First-principles data

In the lab, unstrained AlP (F-43m) shows a smallest direct gap of 3.62 eV (experimental value from Madelung's handbook). HLE17 gives zinc-blende AlP (space group F-43m) (+2.4% uniaxial strain along [111]) a calculated Eg^dir of 3.638 eV. hybrid DFT (HSE06) predicts that Ba2MgN6C6O6 (space group R-3) has a calculated Eg^dir of 5.747 eV. When ZnSnP2 (chalcopyrite, I-42d) is measured, the band gap is 1.45 eV (300 K, direct, undoped). DFT (LDA) predicts that chalcopyrite ZnSnP2 (under uniaxial strain of +3% in the [110] direction, other dimensions fixed) has a calculated Eg^dir of 0.432 eV. HSE06+D3(BJ) gives ZrSnS2Te2 (space group P3m1) (-1.5% uniaxial strain parallel to [11-20]) a calculated electronic band gap of 0.00 eV. As measured, BaZnTe2O7 (Ama2) at ambient pressure has a volume of 14.12 Å³/atom (296 K, diffraction). SevenNet-l3i5 (machine-learned potential) predicts that BaZnTe2O7 (space group Ama2) (2.5 GPa) has an atomic volume of 14.4 Å^3/atom. r²SCAN+D4 gives CuBC4N4 (space group P-43m) (ε_biax = -2.4% in the (001) plane) a lowest Γ-point phonon frequency excluding acoustic modes (imaginary reported as negative) of 73.24 1/cm, an average ε∞ of 3.159, a direction-averaged n(0) of 1.777 and a refractive index difference ne − no of 0.049. PET-OMAD-S (machine-learned potential) gives Pb7S2Se2Te3 (space group C2/m) an atomic volume of 29.7 Å^3/atom. LAK predicts that GaAl3As2Bi2 (space group P3m1) (lattice parameters set to GaAl3As2Sb2 values) has a calculated electronic band gap of 0.00 eV. DFT (r2SCAN) gives HfZrAsP (space group P-6m2) an ab-plane electron-phonon resistivity at 300 K of 22.92 μΩ cm, a phonon-induced electrical resistivity in the c direction at 300 K of 38.18 μΩ cm, an electron-phonon coupling parameter of 0.178 and an electron mean free path at 300 K of 12.23 nm. DFT (r2SCAN) predicts that Ag5Sn (space group C2) (ε_biax = -2% in the (100) plane) has an atomic volume of 18.0 Å^3/atom. MACE-MPA-0 (machine-learned potential) gives BaMgLa2O5 (space group Immm) a formation energy of -3.20 eV/atom. SevenNet-l3i5 (machine-learned potential) predicts that TaPd (space group P4/mmm) has a lowest Γ-point phonon frequency excluding acoustic modes (imaginary reported as negative) of 106.4 1/cm. DFT-PBEsol gives In6WO12 (space group R-3) (ε_biax = -3% in the (0001) plane) (remark: without LO-TO splitting) a maximum zone-center phonon frequency (no LO-TO splitting) of 808 1/cm. PBEsol+SOC gives CuSiP2 (space group I-42d) (on the lattice of CuGeP2) a DOS within ~0.2 eV of EF of 0.565 states/eV per atom. rVV10 predicts that Pb2GeSSe5 (space group P3m1) has an atomic volume of 25.4 Å^3/atom. DFT-PBEsol gives Rb3KS2 (space group P-4m2) an atomic volume of 36.6 Å^3/atom.